First-principles data

With rigid-ion Morse (force field), we obtain for trigonal SnSi3O8 in #143 (+3% biaxial strain in the (0001) plane) a cell volume per atom of 19 Å³/atom. Calculations on Pt2Ni2GeSi3 in Pm (-1.6% biaxial strain in the (001) plane) with DFT (PBEsol) yield a DOS within ~0.2 eV of EF of 0.359 states/eV per atom, an energy relative to the unstrained structure of 6.426 meV atom⁻¹ and a half-trace of the in-plane stress tensor (compression negative) of -4.598 GPa. With HSE06 hybrid DFT, we obtain for a two-dimensional crystal of Bi2ScSbSe2Te4 (remark: doubtful) an E_vac − E_CBM of 4.5 eV. Calculations on trigonal Hg3S2Te in #156 with DFT (PBE) yield a mass density of 7.312 g/cm3, a mean nearest-neighbor separation of 2.630 Å, a lattice parameter a of 4.386 Å, a cell parameter along the c axis of 10.81 Å and an avg. NN distance at the Hg site (4 neighbors) of 2.697 Å. With DFT (PBEsol), we obtain for orthorhombic AlGaP2 in #25 a mass density of 3.236 g/cm3, a mean nearest-neighbor separation of 2.363 Å, a lattice parameter a of 3.864 Å, a length of lattice vector b of 3.864 Å and a cell parameter along the c axis of 16.36 Å. Calculations on CdO in P4/nmm with r²SCAN+rVV10 yield a cell volume per atom of 13 Å³/atom. In experiments on CdO (Fm-3m), the volume is 12.94 Å³/atom (diffraction). Calculations on rhombohedral LaSb2FeO6 in #146 (at 2.5 GPa) with PET-OMat-S (machine-learned potential) yield a cell volume per atom of 15 Å³/atom. Calculations on monoclinic MnBr2 (manganese dibromide) in #12 (+1.6% biaxial strain in the (001) plane) with rVV10 yield a total magnetic moment per atom of 0.0 μB/atom. Calculations on tetragonal K2AgF4 (potassium tetrafluoroargentate(II)) in #139 with r2SCAN meta-GGA yield a cell volume per atom of 17 Å³/atom. Measurements on K2AgF4 (Cmce) find a volume of 17.95 Å³/atom (200 K, diffraction). With r2SCAN meta-GGA, we obtain for cubic Mg3Y2As4 in #215 an orientationally averaged effective hole mass (harmonic average) of 0.518 m_0. With r2SCAN meta-GGA, we obtain for hexagonal TiSi3O8 in #187 (P-6m2 order with 50% unlike pairs) (remark: doubtful: it includes the strain energy of another functional's geometry) an energy difference ΔE with respect to the P3m1 arrangement having 50% dissimilar-atom pairs of 0.244 meV atom⁻¹. Calculations on NiMn in Amm2 (at 10 GPa) with DFT (PBE) yield a DOS within ~0.4 eV of EF of 1.247 states/eV per atom and a maximum site-projected spin moment of 1.732 Bohr magnetons. With SCAN, we obtain for tetragonal RuCoSi4 in #123 a DOS within ~0.2 eV of EF of 0.385 states/eV per atom. Calculations on monoclinic LaTa3O9 in #12 with rev-vdW-DF2 (remark: doubtful) yield a me* of 0.47 m_0. With SevenNet-0+D3(BJ) (machine-learned potential), we obtain for tetragonal Pb2ZrTiO6 (lead zirconate titanate 50/50) in #127 a cell volume per atom of 13 Å³/atom. With PBE+U, we obtain for monoclinic FeNi4W3O16 in #5 a cell volume per atom of 11 Å³/atom.